| crystal | space group | system | lab value | method | remark | volume [Å³ per atom] |
|---|---|---|---|---|---|---|
| NbVB₆ | Cm | - | - | SOGGA | - | 8.2 |
| HfFe₆Ge₄Si₂ | P6/mmm | - | - | DFT (r2SCAN) | doubtful: this method may have relaxed the cell to another structure than the given one | 13.5 |
| Lu₂Ni₃MnGe₄ | P-4m2 | - | - | MACE-MPA-0 (machine-learned potential) | - | 16.1 |
| AsS2 | P-3m1 | - | - | r2SCAN+D3(BJ) | - | 19.9 |
| YTiPt₆ | P4/mmm | - | - | DFT (r2SCAN) | - | 16.1 |
| C₁₈H₄F₄N₄S₄ | P-1 | at 2 GPa | C18H4F4N4S4 (P-1) at ambient pressure: volume = 12.15 Å³/atom (93 K, diffraction) | rVV10 | - | 10.9 |
| YLu₂Sc₃Pd₆ | Immm | +1% strain applied along the [001] axis | - | hybrid DFT (HSE06) | - | 19.5 |
| Sb₄S₃ | R-3m | - | - | rev-vdW-DF2 | - | 26.2 |
| KRuO₃ | R-3 | (0001) in-plane biaxial strain of +4.5% | - | DFT (r2SCAN) | - | 15.3 |
| VFeRhPt | Pmmm | at 6 GPa | - | LAK | doubtful | 13.9 |
| Ca3ZnTaNbO9 | P3m1 | - | - | DFT (r2SCAN) | - | 12.7 |
| Mn₄GaAlN₂ | P-6m2 | - | - | PET-OMat-S (machine-learned potential) | - | 11.0 |